DFT results

At the PBE+D3(BJ) level, a free-standing 2D crystal of InOCl shows an electron affinity of 5.13 eV.
At the PBE+U level, FeTl2V2O8 [P4bm] shows a computed gap between filled and empty bands at the mesh's k-points, which can be wider than the band gap (0 if under 0.1 eV) of 0.61 eV.
At the PBE+D3(BJ) level, Hf3SSe5 [P3m1, #156] (under an applied pressure of 4 GPa) (remark: without LO-TO splitting) shows a highest zone-center phonon frequency of 318 cm⁻¹.
At the DFT (PBE) level, GeSiS4 [I-4, #82] (+3.6% uniaxial strain parallel to [110]) shows a computed smallest direct gap of 2.499 eV.
According to r2SCAN+D4, InTe [P-6m2, #187] has a volume of 36.3 Å³ per atom. In the lab, InTe (Fm-3m) shows a volume of 29.22 Å³/atom (diffraction).
According to DFT (r2SCAN), KNiTlF6 [Imma] has a largest spin moment on one atom of 1.740 μB.
According to DFT-LDA, CsMgI3 [P63/mmc, #194] has a computed smallest direct gap of 3.006 eV. Experimentally, CsMgI3 (P63/mmc) has a band gap of 4.8 eV (CsNiCl3 type, approximate value).
According to LAK, MnSe2O6 [P21/c, #14] (+3% [001] uniaxial strain, lateral dimensions fixed) (remark: doubtful) has a mean electron effective mass of 1.13 electron masses.